Q: What does evGW0@r²SCAN give for CsHO [Cmc2₁] (+3% isotropic strain within the (001) plane)?
A: The calculated E_gap is 6.36 eV.

Task: estimate the DFT (LDA) result for Ga2At3 [I41/amd].
Answer: calculated E_gap 0.00 eV

Q: What does r²SCAN+SOC give for CdAgCu [I4mm]?
A: The calculated E_gap is 0.00 eV.

Task: estimate the BEEF-vdW result for PbTe₂ [Pa-3].
Answer: calculated E_gap 0.45 eV

Q: What does DFT (r2SCAN) give for SnIn₄Te₇ [P-3m1] (fixed SnSb₄Te₇ cell)?
A: The calculated E_gap is 0.00 eV.

Q: What does DFT (PBEsol) give for ZrAu₂Al [P6₃/mmc]?
A: The calculated E_gap is 0.00 eV.

Task: estimate the hybrid DFT (HSE06) result for ordered Ge₀.₅SiSn₀.₅PbC₂ [P1] (-1% uniaxial deformation along [001]).
Answer: calculated E_gap 1.28 eV

Q: What does HISS give for TaNbGaB [Cm]?
A: The calculated E_gap is 0.00 eV.

Q: What does optB88-vdW give for ordered In₂Se₁.₅S₁.₅ [Cm]?
A: The calculated E_gap is 0.83 eV.

Task: estimate the hybrid DFT (HSE06) result for B₂Sc₃N₅ [R3m].
Answer: calculated E_gap 3.30 eV

Q: What does vdW-DF3-opt2 give for TaTiCo [Ima2]?
A: The calculated E_gap is 0.00 eV.

Q: What does DFT (PBEsol) give for Ba₃Sr₃P₃ICl₂ [Cm]?
A: The calculated E_gap is 1.25 eV.

Q: What does WC give for Ba₂InBiO₆ [R-3]?
A: The calculated E_gap is 0.36 eV.

Q: What does hybrid DFT (HSE06) give for ordered CuGaSe₀.₅Te₁.₅ [C2]?
A: The calculated E_gap is 1.30 eV.

Task: estimate the vdW-DF-C09 result for VW₂CN₂ [C2] (10 GPa).
Answer: calculated E_gap 0.00 eV

Measurements on Sr3NSb (Pm-3m) find an optical gap of 1.15 eV (at an unstated temperature, by diffuse reflectance, on a powder).
Q: What does hybrid DFT (HSE06) give for cubic antiperovskite Sr₃NSb (-1% isotropic strain within the (001) plane)?
A: The calculated E_gap is 0.90 eV.

Q: What does hybrid DFT (HSE06) give for Mg₃PdGa₂Al₃ [P-62m]?
A: The calculated E_gap is 0.00 eV.

Q: What does DFT (PBEsol) give for AgAuAl₂O₄ [P-6m2] (+2% uniaxial deformation along [0001])?
A: The calculated E_gap is 0.36 eV.

Task: estimate the GLLB-SC result for Na₂HgO₂ [I4/mmm] (-1% uniaxial deformation along [100]).
Answer: calculated E_gap 3.99 eV

Q: What does DFT (r2SCAN) give for Hf₂Mn₂Al₃ [P6/mmm] (remark: not the ground state)?
A: The calculated E_gap is 0.00 eV.

Task: estimate the PBEsol+U result for stannite Cu₂HgSiTe₄.
Answer: calculated E_gap 0.21 eV

Task: estimate the hybrid DFT (HSE06) result for CsRbLi4Sb2 [Pmm2].
Answer: calculated E_gap 1.32 eV

In the lab, unstrained AuZn3 (primitive cubic, Pm-3n) shows a band gap of 0 eV (a metal, no gap).
Q: What does DFT (LDA) give for AuZn₃ [P6₃/mmc] (fixed PdZn₃ cell)?
A: The calculated E_gap is 0.00 eV.

Q: What does DFT (LDA) give for ordered In₀.₅Al₀.₅BP₂ [Pmm2] (5 GPa) (remark: doubtful: the gap is so narrow that the bands may be crossed or inverted)?
A: The calculated E_gap is 0.10 eV.

Q: What does hybrid DFT (HSE06) give for BeHg₆Te₇ [R3m]?
A: The calculated E_gap is 0.18 eV.

Q: What does HISS give for CaThF₆ [Fm-3m]?
A: The calculated E_gap is 9.84 eV.

Task: estimate the evGW0@r²SCAN result for Na4Au2PSb [Amm2].
Answer: calculated E_gap 0.67 eV

Q: What does DFT (PBEsol) give for ScBi₂SbS₆ [P1] (-2.4% uniaxial deformation along [001])?
A: The calculated E_gap is 1.34 eV.

Task: estimate the DFT (LDA) result for GeSi₂ [I-4m2] (-1% isotropic strain within the (001) plane).
Answer: calculated E_gap 0.36 eV

Task: estimate the r²SCANh result for Lu₃InS₆ [R3] (fixed Y₃InS₆ cell).
Answer: calculated E_gap 2.76 eV

Task: estimate the PBE0 result for AlSbO₃ [R3m].
Answer: calculated E_gap 4.95 eV

Task: estimate the DFT (r2SCAN) result for AlBN₂ [Pmn2₁].
Answer: calculated E_gap 4.91 eV